Calculated properties

According to LAK, orthorhombic potassium gold hafnium telluride K₂Au₂HfTe₄ (space group C222) has a harmonic average of the effective mass of holes over crystal directions of 0.618 m_e and a median optical transition energy of 3.633 eV.
According to r2SCAN+rVV10, tetragonal FeNiAl₂ intermetallic (space group P4/mmm) has a density of states within about 0.2 eV of the Fermi energy of 0.470 states/eV per atom and an average band velocity magnitude at EF of 3.457 10⁵ m/s.
According to PET-OMat-S (machine-learned potential), CeSF (space group P4/nmm) (+1.5% biaxial strain in the (001) plane, other dimensions held) has an E_strain of 4.600 meV per atom and an average in-plane stress (tensile positive) of 2.537 GPa.
At the r2SCAN meta-GGA level, wurtzite AlN (+2.25% [112̄0]/[11̄00] shear strain) shows a harmonic average of the effective mass of holes over crystal directions of 0.706 m_e, an E_strain of 2.222 meV per atom and a shear component of the stress tensor of 3.038 GPa.
According to HSE06@PBE, a sheet of BiSb3SeTe5 has a computed band-gap energy of 1.1 eV.
According to SCAN+rVV10, cubic ordered Ba₀.₂₅Ca₀.₇₅O (space group Pm3̄m) has a volume per atom of 16 Å³ per atom.
According to WC, Bi2RuTiO6 (space group C2/m) (at 12 GPa) has a density of states within about 0.2 eV of the Fermi energy of 0.322 states/eV per atom.
According to rVV10, monoclinic C₁₄H₄Te₁₂ (space group P2₁) has an electron effective mass of 1.43 m_e.
According to GGA-PBEsol, rhombohedral ordered ZnS₀.₅Se₀.₅ (space group R3m) (under 4.5 GPa pressure) has a volume per atom of 20 Å³ per atom.
According to DFT-LDA, cubic RbTaO₃ has a computed minimum vertical band gap of 2.474 eV.
At the PET-OMat-S (machine-learned potential) level, L12 CrPd₃ (space group Pm3̄m) shows a volume per atom of 15 Å³ per atom.
According to r2SCAN meta-GGA, trigonal NaAgBaMnV₂O₈ (space group P3m1) has a ρ of 4.725 g/cm3, an average nearest-neighbor distance ⟨dNN⟩ of 1.899 Å, an a of 5.652 Å, a length of lattice vector c of 7.025 Å and a mean bond length between the Mn site and its 6 nearest neighbours of 2.099 Å.
At the r2SCAN meta-GGA level, tetragonal CoRhNi₁₀ intermetallic (space group I4/mmm) (+2.25% [001]/[110] shear strain) shows a density of states within about 0.4 eV of the Fermi energy of 1.067 states/eV per atom, a DOS spin polarization near EF of -74.00 %, a largest local spin magnetic moment μ_spin of 2.117 Bohr magnetons, an E_strain of 2.543 meV per atom and a shear component of the stress tensor of 3.295 GPa.
At the r2SCAN meta-GGA level, LiOsAs2O6 (space group R3) (remark: doubtful: it includes the strain energy of another functional's geometry) shows a formation energy from the elements of -1.3 eV/atom.
At the SevenNet-l3i5 (machine-learned potential) level, OsSbP (space group Pmn21) shows a formation energy from the elements of -0.3 eV/atom.
According to optB88-vdW, BaBiF6 (space group R-3m) (at 8 GPa) has a volume per atom of 15 Å³ per atom.
At the GW (G₀W₀@PBE) level, GaAl2Sb3 (space group P3m1) shows a computed band-gap energy of 1.0 eV.
At the MACE-MPA-0 (machine-learned potential) level, hexagonal lutetium copper oxide LuCuO₂ (space group P6₃/mmc) shows an isotropic shear modulus μ (Hill approximation) of 41.82 GPa, a Hill-averaged Young's modulus of 113.0 GPa, an elastic stiffness c11 of 197.8 GPa, an elastic stiffness c12 of 69.49 GPa, an elastic stiffness c13 of 86.58 GPa and an elastic stiffness c33 of 281.2 GPa.
At the rMS-RPBEl level, Mo12Al3Ir (space group Fm-3) shows a density of states within about 0.4 eV of the Fermi energy of 0.700 states/eV per atom.
According to r2SCAN meta-GGA, TaCo2 (space group Cmmm) has a computed band-gap energy of 0.0 eV.
According to PET-OMat-S (machine-learned potential), Co10CuPd (space group Cm) has a lowest ω_opt(Γ) (< 0 if imaginary) of 96.44 cm-1.
At the rVV10 level, triclinic C₈H₁₂O₄ (space group P1̄) shows a volume per atom of 8 Å³ per atom. Experimentally, it has a volume of 8.54 Å³/atom (298 K, diffraction).
At the vdW-DF-cx level, rhombohedral yttrium cobalt titanium oxide Y₂CoTiO₆ (space group R3̄) shows a net spin moment of 0.1 μ_B/atom.
At the WC level, Rh3PtCu3 (space group R3m) shows a density of states within about 0.2 eV of the Fermi energy of 1.366 states/eV per atom.
According to PET-OMat-S (machine-learned potential), hexagonal chromium aluminum nitride Cr₂AlN (space group P6₃/mmc) has a volume per atom of 11 Å³ per atom.
At the PET-OMAD-S (machine-learned potential) level, tetragonal ordered Ga₀.₂Al₀.₈As (space group I4̄m2) (remark: without LO-TO splitting) shows a highest-frequency Γ mode without LO–TO splitting of 385 cm-1.
At the mBEEF level, ZrV2Se4Te2 (space group P3m1) (spins alternating (10-10) planes) (remark: doubtful: it includes the strain energy of another functional's geometry) shows a total energy referenced to the ferromagnetically initialised calculation of 46.73 meV per V atom.
According to r2SCAN meta-GGA, trigonal Fe₈MnNi intermetallic (space group P3m1) has a volume per atom of 12 Å³ per atom.
According to LDA+U, trigonal ordered PbCd₀.₅Zn₀.₅OS (space group P3m1) (remark: doubtful) has an electron effective mass of 0.36 m_e.
At the HSE06 hybrid DFT level, tetragonal ordered Ba₀.₇₅Ca₀.₂₅Te (space group P4/mmm) shows a ρ of 4.856 g/cm3, an average nearest-neighbor distance ⟨dNN⟩ of 3.354 Å, an a of 4.893 Å, a length of lattice vector c of 13.75 Å and a mean bond length between the Te site and its 6 nearest neighbours of 3.452 Å.
At the HSE06 hybrid DFT level, RhIn3 (space group P42/mnm) shows a density of states within about 0.4 eV of the Fermi energy of 0.213 states/eV per atom.
According to HSE06 hybrid DFT, NaAg3HfS4 (space group P-42m) has a computed band-gap energy of 2.1 eV.